* ZnBeO$_2$(110) (I-42d, #122), 9.1 Å slab: PBEsol E$_{vac}$ − E$_{VBM}$ 6.37 eV
* corundum-type indium oxide(0001), 9.7 Å slab: TPSS (remark: doubtful: it includes the strain energy of another functional's geometry) specific surface energy 1.20 J/m^2
* digallium pentatelluride(100) (I4/m, #87), 3.9 Å slab: r²SCAN mean NN distance 2.676 Å, slab thickness between the outermost nuclei 2.678 Å, shortest interatomic distance 2.603 Å
* (11-20) Pb3SSeTe surface (P3m1), t_film = 6.4 Å: PBEsol electron affinity χ 3.97 eV
* alpha-quartz germanium dioxide(0001) (P3$_2$21, #154), 11.4 Å slab: r²SCAN E$_{vac}$ − E$_{VBM}$ 8.74 eV
* MoTi$_4$N$_5$ (C2/m, #12), neutral Ti vacancy (V$_\text{Ti}$) (site 2 of 2), 30 atoms/cell: LDA DOS near E$_F$ (about ±0.4 eV) 0.354 states/eV per atom
* Ga$_2$BAs$_3$(11-20) (P3m1, #156), 3.9 Å slab: r²SCAN specific surface energy 0.44 J/m^2
* AgNi (P-6m2, #187): LDA (remark: doubtful) DOS near E$_F$ (about ±0.2 eV) 1.241 states/eV per atom, mean Fermi velocity ⟨v$_F$⟩ 2.547 10⁵ m/s, max. atomic spin moment m$_s$ 0.315 Bohr magnetons
* Pt$_2$SeTe$_3$(010) (Cm, #8), 6.0 Å slab: PBE WF 4.98 eV
* hexagonal nickel(II) sulfide(10-10), 9.0 Å slab: PBE WF 5.37 eV
* W2Mo2S7Se (Pm): PBE+D3(BJ) (remark: without LO-TO splitting) top zone-centre optical mode 445 1/cm
* TiO2 (P6222): r²SCAN volume per atom 19.8 Å³ per atom; vs lab value: TiO2 (P42/mnm): volume = 10.39 Å³/atom (300 K, diffraction)